Computed values

Crystal; Space group; System; Functional; Remark; Result; measured
W₂Ag₂CuAl₃; P4mm, tetragonal; Zr replacing W (Zr_W) (next to 4 Ag, 4 Al and 4 Cu), 1/8 substitution; PBEsol; -; D(E) averaged from about 0.4 eV below to about 0.4 eV above EF 0.617 states/eV per atom; -
Hf₆N₅(110) surface; C2/m, monoclinic; 9.1 Å slab; r2SCAN+rVV10; -; workfunction 3.70 eV; -
Na₂TiO₃; -; slab cut parallel to the (001) plane, ≈8 Å thick, Na → Li substitution at the outermost Na sites; HSE06; -; IP 7.31 eV; -
Ge2N2O; Cm; Rh substituting for Ge, 1 in 12; r2SCAN; -; substitutional energy 4.67 eV; -
ordered In₀.₇₅Ga₀.₂₅Se; Cm, monoclinic; -; B3LYP; -; theoretical electronic band gap 1.39 eV; -
Nb2Te3; C2/m; (100) surface, 12.4 Å film; PBEsol; -; "mean distance to the closest neighbouring atom 2.764 Å; distance between the top and bottom atomic planes of the slab 10.25 Å; min. internuclear distance 2.686 Å"; -
LaY3Po4; Pm-3m; -; r2SCAN; -; heat of formation -1.20 eV atom⁻¹; -
Ti₂TaNbCo₁₂; P4/mmm, tetragonal; -; LDA; -; D(E) averaged from about 0.4 eV below to about 0.4 eV above EF 1.270 states/eV per atom; -
AuCu₅; Cmmm, orthorhombic; -; HSEsol; -; D(E) averaged from about 0.4 eV below to about 0.4 eV above EF 0.216 states/eV per atom; -
Ba2CuZn; R3m; (11-20) surface, 8.9 Å film; HSE06; doubtful: it includes the strain energy of another functional's geometry; surface energy γ 0.46 J/m²; -
BaBiO₃ (barium bismuth oxide); R3, rhombohedral; P replacing Bi (P_Bi) (site 2 of 2), 1/8 substitution; PBEsol; -; substitutional energy -3.13 eV; -
Cs₂CaZn₂S₄; C2/m, monoclinic; -; r2SCAN; -; mean atomic volume 26.7 A^3/atom; -
Sr3Ga3Ge2TaO14; P321; Sn substituting for Ga, 1 in 6; r2SCAN; -; substitutional energy 2.85 eV; -
ZnSnAsSb; Cc, monoclinic; -; PBEsol; -; mean bond length at the As site for 4-fold coordination 2.544 Å; -
Ba₂Pb₂HfZr₃O₁₂; P4̄m2, tetragonal; -; HSE06; -; heat of formation -2.96 eV atom⁻¹; -
Ti₄CrAlN₂(112̄0) surface; P6̄m2, hexagonal; 5.9 Å slab; r2SCAN; doubtful; "D(E) averaged from about 0.2 eV below to about 0.2 eV above EF 0.513 states/eV per atom; spin polarization P close to the Fermi level 5.92 %; maximum site-projected spin moment 3.547 μ_B"; -
PbHf₃O₇; P2₁/m, monoclinic; -; LAK; doubtful: it includes the strain energy of another functional's geometry; heat of formation -3.48 eV atom⁻¹; -
La2Ru2Al; C2/c; -; r2SCAN+SOC; -; heat of formation -0.44 eV atom⁻¹; -
La₈Sb₄AsS₃; C2/m, monoclinic; -; MACE-MPA-0 (machine-learned potential); -; "transverse elastic wave velocity in the polycrystal 2.377 km s⁻¹; ΘD (elastic) 251.1 K"; -
MnP-type WP; Pnma; -; HSE06; -; theoretical electronic band gap 0.00 eV; band gap = 0 eV (a metal, no gap)
Ni₃Ga₂Al(101̄0) surface; P3̄m1, trigonal; 10.5 Å slab; SevenNet-0 (machine-learned potential); -; surface energy γ 1.10 J/m²; -
BIn₃Sb₂As₂; Cmm2, orthorhombic; -; PET-OMat-S (machine-learned potential); -; mean atomic volume 28.0 A^3/atom; -
Rb₂NaRuF₆(110) surface; Fm3̄m, cubic; 6.0 Å slab; HSE06; -; IP 5.48 eV; -
Ba₂Bi₂O₇; Imma, orthorhombic; As replacing Bi (As_Bi) (site 1 of 2), 1/8 substitution; PBEsol; -; substitutional energy -0.80 eV; -
BaBi₄O₆Cl₂; I4/mmm, tetragonal; neutral vacancy on the O sublattice (V_O) (next to 2 Bi), 26-atom simulation cell, with respect to the elemental phases; MACE-MPA-0 (machine-learned potential); doubtful: it includes the strain energy of another functional's geometry; formation energy E_f 2.18 eV; -
La₂Cu₂O₅; Pbam, orthorhombic; Zn replacing Cu (Zn_Cu), 1/8 substitution; r2SCAN; -; substitutional energy -1.26 eV; -
RbBrF2; P63/mmc; Se substituting for Br, 1 in 8; DD-r2SCANH; -; "theoretical largest Eg near the Fermi energy 2.586 eV; cell spin magnetic moment 1 μ_B; maximum site-projected spin moment 0.566 μ_B"; -
KCN (potassium cyanide); Cc, monoclinic; (010) surface plane, 10.9 Å slab; LDA; -; EA 1.06 eV; -
ordered Cd₀.₈Hg₀.₂Te; Cm, monoclinic; -; HSE06; -; heat of formation -0.53 eV atom⁻¹; -
Zr4As3N; Pm-3m; -; r2SCAN; -; "mass per unit volume 6.769 g/cc; mean distance to the closest neighbouring atom 2.645 Å; lattice constant a 5.291 Å; mean bond length at the N site for 6-fold coordination 2.645 Å; mean bond length at the As site for 6-fold coordination 2.645 Å"; -
ordered Ga₀.₅Al₀.₅P(0001) surface; R3̄m, rhombohedral; 12.9 Å slab; PBEsol; -; surface energy γ 1.52 J/m²; -
Fe₅B₂Si; I4/mcm, tetragonal; C replacing B (C_B), 1/8 substitution; r2SCAN; -; "lattice constant a 5.533 Å; cell parameter along the c axis 10.28 Å; average of the 9 shortest interatomic distances from the doping site 2.123 Å; per-atom volume change ΔV/V0 -0.124 %"; -